Computed values

Eu2SiN3 in Cmce, orthorhombic was studied in DFT (r2SCAN), where its volume equals 13.9 Å³/atom. In the lab, Eu2SiN3 (Cmce) shows a volume of 13.94 Å³/atom (200 K, diffraction).
Within HSEsol, Cu4Hg8Ga3RhS16 in C2, monoclinic is found to have a density of 6.54 g/cm³ and an energy above competing phases of 67 meV/atom.
Y2AlSe(010) surface in Cmcm, orthorhombic was studied in DFT (r2SCAN), where its surface energy equals 0.56 J/m2.
Within hybrid DFT (HSE06), ilmenite NaBiO3 in R-3, rhombohedral is found to have a calculated least direct gap of 2.74 eV.
Within DFT (r2SCAN), Ti2TaTl(001) surface in P4/mmm, tetragonal (remark: on the Ti side of (001), with the saddle 0.69 eV below the gas) is found to have a barrier to splitting gaseous H2O in r2SCAN of 0.00 eV.
An As substitutional on Te (AsTe) in Te7O6F30 in R-3, rhombohedral was studied in the study of a defect (r2SCAN+rVV10, along one configuration coordinate), where its width of the defect's emission band at half its height, at 300 K equals 0.71 eV and its defect's Huang-Rhys factor equals 26.4.
GaTi3N2 in P63/mmc, hexagonal was studied in DFT (r2SCAN), where its density equals 5.68 g/cm³, its energy above competing phases equals 21 meV/atom, its cohesive energy equals 5.93 eV/atom and its states at Fermi level equals 0.57 per eV per atom.
LiCd2GaS4 in Pmn21, orthorhombic was studied in DFT (r2SCAN), where its net moment equals 0.00 μB/atom.
Within r2SCAN+rVV10, β-GeSe2(001) surface in P21/c, monoclinic is found to have a surface energy of 0.11 J/m2.
Within r2SCAN+rVV10, CuZn2InSe4 in I-4 is found to have an energy of formation of -0.68 eV/atom.
The (100) surface of PbMg3Ga8Sn4N16 in I-4m2 was studied in DFT (r2SCAN), where its ionization energy equals 5.24 eV.
Cu3Nb2O8 in P-1 was studied in harmonic phonons (r2SCAN, with PBEsol+U's Born charges), where its lowest optical phonon at Γ (negative if imaginary) by r2SCAN equals 108 cm⁻¹, its highest phonon at Γ without the LO shift by r2SCAN equals 796 cm⁻¹, its lowest phonon among the waves that double the cell (negative if imaginary) by r2SCAN equals 70 cm⁻¹, its most imaginary phonon (negative, or 0 if there is none) by r2SCAN equals 0 cm⁻¹, its top of the phonon spectrum by r2SCAN equals 844 cm⁻¹ and its mean phonon frequency by r2SCAN equals 354 cm⁻¹. Experiment gives Cu3Nb2O8 (P-1) a highest zone-centre phonon of 886 cm⁻¹ (powder, 295 K, Raman).
Ga10Ge2O19 in Pm, monoclinic was studied in DFT (r2SCAN), where its volume equals 12.6 Å³/atom.
Interstitial Ni in Sr2SnO4 in Cmce was studied in r2SCAN, against HSE06's band edges, where its defect's donor level, below the conduction-band bottom equals 1.08 eV and its defect's deepest level, from the nearer band edge equals 2.17 eV.
Ni5Pd7(001) surface in C2/m, monoclinic was studied in DFT (r2SCAN) (remark: on the second side of (001), next to Ni and Pd), where its energy of H2O's fragments side by side in r2SCAN equals -0.70 eV.
Li2SmAu3 in P4/mmm, tetragonal was studied in DFT (r2SCAN), where its bulk modulus equals 65 GPa.